Experiment gives MgAgSb (I-4c2) a volume of 22.27 Å³/atom (diffraction). Within PBEsol, MgAgSb (F-43m) is found to have a volume of 22.6 Å³ per atom.
Within PBEsol, RhPtNiAl₃ (P4mm, tetragonal) is found to have a crystal density of 9.264 g/cm^3, a ⟨dNN⟩ of 2.541 Å, a lattice parameter a of 2.931 Å, a cell parameter along the c axis of 9.133 Å and an average distance from the Rh site to its 14 nearest neighbors of 2.741 Å.
In the lab, unstrained SnS2 (P-3m1) shows a smallest direct gap of 2.88 eV (optical measurement). 2H-SnS2 (P-3m1) (-0.8% biaxial strain in the (0001) plane) was studied in GW (G0W0@PBE), where its theoretical direct band gap equals 2.627 eV.
Within r2SCAN, HfMoN2 (P-6m2) is found to have a volume of 10.8 Å³ per atom.
In experiments on unstrained Li3Sb (Fm-3m), the volume is 17.75 Å³/atom (diffraction). Li₃Sb (Fm3̄m, cubic) (-1.6% uniaxial strain along [110]) was studied in PET-OMat-S+D3(BJ) (machine-learned potential), where its volume equals 15.9 Å³ per atom.
Experimentally, Mg2Ge (Fm-3m) has a band gap of 0.55 eV (cubic). Within HSE06+D3(BJ), antifluorite Mg₂Ge (Fm3̄m, cubic) is found to have a theoretical band gap of 0.52 eV.
rock-salt ScS (at 7.5 GPa) was studied in PBEsol, where its incompressibility equals 142 GPa.
Within LDA, Ca₂ZnN₂ (I4/mmm, tetragonal) (+1.6% biaxial strain in the (001) plane) is found to have a directionally averaged hole effective mass (harmonic mean) of 0.767 mₑ.
Within PW91, Hf₂TaC₂N (P3̄m1, trigonal) is found to have a density of states N(E) averaged over approximately EF ± 0.2 eV of 0.248 states/eV per atom.
RhCuAl₂ (P4/mmm, tetragonal) was studied in WC, where its density of states N(E) averaged over approximately EF ± 0.2 eV equals 0.294 states/eV per atom and its ⟨vF⟩ equals 7.150 10⁵ m/s.
alpha-Ti (P6₃/mmc, hexagonal) (at 10 GPa) was studied in MEAM (force field) (remark: without LO-TO splitting), where its highest-frequency Γ mode without LO–TO splitting equals 295 1/cm.
B₆P (R3̄m, rhombohedral) (+1.2% biaxial strain in the (0001) plane) was studied in r2SCAN (remark: doubtful), where its directionally averaged hole effective mass (harmonic mean) equals 0.560 mₑ.
Within r2SCAN, cristobalite-type BPO₄ (+1.5% biaxial strain in the (110) plane) is found to have a theoretical band gap of 8.13 eV.
Measurements on unstrained YSe (Fm-3m) find a volume of 23.19 Å³/atom (diffraction). Within PBEsol, rock-salt YSe (-2% biaxial strain in the (001) plane) is found to have a volume of 22.2 Å³ per atom.
As measured, BeTe (F-43m) has a C11 of 89 GPa (film, Raman frequencies of folded acoustic phonons). zinc-blende BeTe (at 6 GPa) was studied in PET-OMAD-S (machine-learned potential), where its G_Hill equals 41.72 GPa, its Hill Young's modulus EH equals 107.0 GPa, its c11 equals 119.6 GPa, its c12 equals 63.20 GPa, its c44 equals 54.27 GPa and its polycrystalline Poisson's ratio ν (Hill average) equals 0.282.
As measured, ZnO (P63mc) has an electron mobility of 190 cm²/(V s) (single crystal, 9e+16 carriers per cm³, 298 K, Hall mobility, n-type, van der Pauw). Within PBEsol on HSE06 bands with spin–orbit coupling, zincite (ZnO) (+3.6% biaxial strain in the (0001) plane) is found to have an electron mobility (directional average, 300 K) of 278.4 cm2/V·s, a μn (∥ strain plane, avg., 300 K) of 319.2 cm2/V·s and an electron mobility perpendicular to the strained plane at 300 K of 196.9 cm2/V·s.
Within PET-OMAD-S (machine-learned potential), Sr₃CaO₄ (Pm3̄m, cubic) is found to have a G_Hill of 61.25 GPa, a Hill Young's modulus EH of 150.9 GPa, an ω_max(Γ) of the simulation cell of 333.1 1/cm, a ΔH_mix relative to SrO (Fm3̄m) and CaO (Fm3̄m) of 33.52 meV/atom, a polycrystalline Poisson's ratio ν (Hill average) of 0.232 and a longitudinal acoustic velocity (polycrystalline average) of 6.085 km s⁻¹.
fluorite-type LaH₂ (+2% biaxial strain in the (001) plane) was studied in PBEsol (remark: without LO-TO splitting), where its highest-frequency Γ mode without LO–TO splitting equals 948 1/cm.
Ta₂NbCN₂ (P6̄m2, hexagonal) was studied in PET-MAD-S 1.6 (machine-learned potential), where its incompressibility equals 273 GPa.
NbVN2 (P-6m2) was studied in PBEsol, where its electrical resistivity at 300 K equals 19.6 μΩ·cm.
LaRu₂P₂ (I4/mmm, tetragonal) was studied in PBE, where its density of states N(E) averaged over approximately EF ± 0.2 eV equals 0.459 states/eV per atom.
Measurements on LiNbO3 (R3c) at ambient pressure find a volume of 10.62 Å³/atom (293 K, diffraction). Within PET-OMAD-S (machine-learned potential), ferroelectric LiNbO₃ (R3c, rhombohedral) (at 8 GPa) is found to have a volume of 9.9 Å³ per atom.
B2 CaPd was studied in WC, where its theoretical band gap equals 0.00 eV.
Measurements on unstrained GaP (F-43m) find a band gap of 2.24 eV (300 K). zinc-blende GaP (on the lattice of AlP) was studied in PBE, where its theoretical band gap equals 1.62 eV.